Crystal & Space group & experiment & Functional & K0 [GPa] \\
\hline
orthorhombic FeF₃ & Cmcm & FeF3 (R-3c): bulk modulus = 14 GPa (time-of-flight neutron powder diffraction to 8.28 GPa) & r2SCAN+U & 51 \\
monoclinic Mg₃V₂O₅ & P2₁/m & - & r2SCAN+U & 173 \\
tetragonal NdCo₂Ge₂ & I4/mmm & - & r²SCAN & 114 \\
triclinic Fe₃MoO₆ & P1̄ & - & r2SCAN+U & 210 \\
tetragonal Li₂HgSiTe₄ & I4̄ & - & r2SCAN+rVV10 & 29 \\
cubic Co₂₀Al₃B₆ & Fm3̄m & - & r²SCAN & 213 \\
orthorhombic YFeSi₂ & Cmcm & - & r²SCAN & 117 \\
LuCoC & P42/mmc & - & r²SCAN & 145 \\
monoclinic AlIr(OH)₆ & P2₁ & - & r²SCAN & 101 \\
tetragonal Nd₂Fe₂O₃Se₂ & I4/mmm & - & r²SCAN & 90 \\
monoclinic KCN & C2/m & KCN (cubic, Fm-3m): bulk modulus = 14.3 GPa (single crystal, 298 K, derived from single-crystal elastic constants) & r²SCAN & 29 \\
monoclinic Y₂VMoO₆ & P2₁/c & - & r2SCAN+U & 178 \\